Calculated properties

InAlP2 (P-4m2, No. 115), +1.6% biaxial strain in the (001) plane by HSE06@PBE => calculated smallest direct gap 2.272 eV; vs experiment: In0.5Al0.5P (zincblende random alloy, F-43m): smallest direct gap 2.6 eV (film, low-temperature optical absorption)
GeTe (germanium monotelluride), 2D slab, +1% biaxial strain in its plane by r²SCAN => VBM depth below vacuum 4.48 eV
NaMnVF6 (P42nm) by GGA-PBEsol => net magnetic moment μ 0.78 μ_B/atom
CsRbHfF6 (P3m1) by GGA-PBEsol => V/N 18.3 Å³ per atom
TaInS2 (P-6m2) by r²SCAN+rVV10 => electronic density of states near the Fermi level (within about 0.2 eV) 0.313 states/eV per atom, average electron speed at the Fermi level 5.349 10⁵ m/s
fcc calcium metal (Fm-3m, No. 225), -3% uniaxial strain along [001], other dimensions held by RPBE => calculated band-gap energy 0.00 eV; vs experiment: unstrained Ca (fcc, Fm-3m): band gap 0 eV (a metal, no gap)
Sn2GeSiO8 (Cmm2, No. 35), -1.5% uniaxial strain along [001] by SevenNet-0 (machine-learned potential) => strain energy 2.565 meV atom⁻¹, uniaxial stress (+ tensile, − compressive) -5.194 GPa
B2NP (P-4m2, No. 115), Pm order with 67% unlike pairs by GGA-PBE => V/N 8.8 Å³ per atom
PbC3O8 (Cmmm, No. 65) by MACE-MPA-0 (machine-learned potential) => V/N 10.4 Å³ per atom
Li3TaO4 (I4/mmm) by SevenNet-0 (machine-learned potential) (remark: without LO-TO splitting) => top zone-centre optical mode 675 cm⁻¹
fluorite-type lutetium dihydride, +1.5% biaxial strain in the (110) plane by GGA-PBEsol => V/N 10.4 Å³ per atom; vs experiment: unstrained LuH2 (Fm-3m): volume 10.62 Å³/atom (diffraction)
PtSn3P2 (P1, No. 1), -2.4% biaxial strain in the (001) plane, other dimensions held by GGA-PBEsol => mean NN distance 2.455 Å, minimum first-shell distance around Sn 2.490 Å, maximum first-shell Sn–neighbour separation r_max 2.777 Å